Ta<sub>3</sub>Pd<sub>2</sub> (space group I4/mmm) by r²SCAN+rVV10 → calculated bandgap energy 0.0 eV
SmI<sub>3</sub>·9H<sub>2</sub>O (space group Pmmn) by G0W0 from r²SCAN (remark: 4f levels left out) → calculated E<sub>g</sub>^dir (G0W0, no excitonic effects) 7.03 eV
Sb<sub>4</sub>(P<sub>2</sub>Se<sub>6</sub>)<sub>3</sub> (space group P2<sub>1</sub>/c) by HSE06 → calculated bandgap energy 2.1 eV
monoclinic Ba<sub>2</sub>TiO<sub>4</sub> by r²SCAN → calculated smallest direct band-gap energy E<sub>g</sub>,dir 4.91 eV
CrNi<sub>9</sub>Ge<sub>2</sub> (space group P4/mmm) by r²SCAN → mass per unit volume 9.14 g/cm³, decomposition energy (negative if stable) 18 meV atom⁻¹, E<sub>coh</sub> 4.57 eV atom⁻¹, DOS at the Fermi level 0.64 per eV per atom
Mg2VO3 (space group I4/mmm) by r²SCAN → E<sub>form</sub> -2.7 eV atom⁻¹
wurtzite-derived Zn<sub>3</sub>MoN<sub>4</sub>, start: r²SCAN, carriers: holes by G0W0 from r²SCAN, with spin-orbit coupling where it matters, averaged at 300 K, over all directions → average effective mass of holes in one-shot GW 1.48 m₀
zincblende BP (space group F-43m) by r²SCAN → phononic thermal conductivity κ<sub>ph</sub> parallel to the crystallographic a axis at room temperature from the BTE at the r2SCAN level 470.26 W/mK, r2SCAN lattice thermal conductivity κ<sub>L</sub> in the b direction at room temperature from the phonon Boltzmann equation 470.26 W/mK, κ<sub>L</sub>,c(300 K) from DFT (r2SCAN) + phonon BTE 470.26 W/mK, phonon MFP at 50% of cumulative κ<sub>L</sub> at room temperature from the Boltzmann transport equation with r2SCAN 633.4 nm, average LTC at room temperature excluding isotope scattering, from r2SCAN Boltzmann transport calculations 523.77 W/mK, four-phonon contribution to the total scattering rate of heat-carrying phonons at room temperature (BTE, r2SCAN) 2.0 %; vs lab value: thermal conductivity = 350 W/(m K) (300 K), thermal conductivity = 4.6 W/(cm K) (zincblende)
Mg3Cu4Al2 (space group C2/m) by r²SCAN → net magnetization 0.0 μ_B/atom
YNiGe (space group Pnma) by r²SCAN → cell volume per atom 18 Å3/atom
Heusler Co2MnSb (space group Fm-3m) by r²SCAN, for the best-conducting or the mean polarisation → lowest plasmon energy (best-conducting or mean polarization) 1.26 eV
Pb<sub>3</sub>Mn<sub>5</sub>V<sub>2</sub>O<sub>16</sub> (space group P-3m1) by r²SCAN+U → bulk modulus B 125 GPa